Calculated properties

Measurements on PbI2 (hexagonal, P-3m1) find a band gap of 2.57 eV. HSE06 predicts that lead iodide [P3m1, no. 156] has a calculated smallest direct gap of 2.938 eV.

HISS predicts that the (110) surface of Ga2GeTe [I-42d] (16.8 Å film) has a calculated smallest direct gap of 1.498 eV.

r2SCAN predicts that Zn₂PAt [I-42d, no. 122] has a calculated smallest direct gap of 1.753 eV.

LDA predicts that an atomically thin sheet of ZrSn₂S₆ [P-31m, no. 162] (thickness 1 layer) has a calculated smallest direct gap of 0.919 eV.

HISS gives cobalt phosphoselenide [P2₁/c, no. 14] a calculated smallest direct gap of 1.990 eV and a hole mass (harmonic mean over directions) of 0.321 m_e.

HSE06 predicts that In₃AlAs₂Sb₂ [P3m1, no. 156] has a calculated smallest direct gap of 0.153 eV.

LDA predicts that CdZn4Se2Te3 [R3m] (remark: doubtful: the gap is so narrow that the bands may be crossed or inverted) has a calculated smallest direct gap of 0.048 eV.

HSEsol predicts that the cadmium diarsenide(001) surface [P2₁/c, no. 14] (12.3 Å thick film) has a calculated smallest direct gap of 0.601 eV.

WC predicts that BaSrSeTe [R3m, no. 160] has a calculated smallest direct gap of 2.106 eV.

HSE06 gives the MgAg₂SiSSe₃(010) surface [Cm, no. 8] (8.1 Å thick film) a calculated smallest direct gap of 2.471 eV.

HSE06 predicts that monoclinic indium niobate has a calculated smallest direct gap of 4.887 eV.

rev-vdW-DF2 gives an atomically thin sheet of Ga₆Te₄SeS [Cm, no. 8] (thickness 1 layer) a calculated smallest direct gap of 1.543 eV.

HSE06 gives the In₂AlN₂As(100) surface [Imm2, no. 44] (7.3 Å thick film) a calculated smallest direct gap of 1.700 eV.

GW (G₀W₀@r²SCAN) gives NaCN₄H₃O [Pmma, no. 51] a calculated smallest direct gap of 8.332 eV.

In the lab, bulk LiO (P63/mmc) shows an optical gap of 3.0 eV (powder, 295 K, UV/Vis diffuse reflectance). HSE06 predicts that the lithium peroxide(001) surface [Pnma, no. 62] (12.3 Å thick film) has a calculated smallest direct gap of 4.040 eV.

HSE06 gives the Cu₂ZrS₃(001) surface [C2/m, no. 12] (12.8 Å thick film) a calculated smallest direct gap of 1.455 eV.

r2SCAN predicts that the Cs₃H₂F(110) surface [I4/mmm, no. 139] (6.1 Å thick film) (remark: doubtful) has a calculated smallest direct gap of 3.313 eV.

HISS+SOC predicts that CsAcTe₂ [R-3m, no. 166] has a calculated smallest direct gap of 2.813 eV and a hole mass (harmonic mean over directions) of 0.434 m_e.

In experiments on bulk KBr (Fm-3m), the band gap is 7.5 eV. HSE06 predicts that the rock-salt potassium bromide(001) surface (19.7 Å thick film) has a calculated smallest direct gap of 5.502 eV.

HISS predicts that the (100) surface of CaPbO3 [Pnma] (11.8 Å film) has a calculated smallest direct gap of 2.132 eV.

HISS predicts that an atomically thin sheet of W₄SnS₁₀ [Cm, no. 8] (thickness of 2 layers) has a calculated smallest direct gap of 0.220 eV.

HISS gives the Y₄AlCl₅(010) surface [C2/m, no. 12] (3.7 Å thick film) a calculated smallest direct gap of 0.658 eV.

HISS gives SrAg2Te2 [C2/c] a calculated smallest direct gap of 2.127 eV.

HSE06 predicts that the (010) surface of HPbOI [Pnma] (10.4 Å film) has a calculated smallest direct gap of 3.770 eV.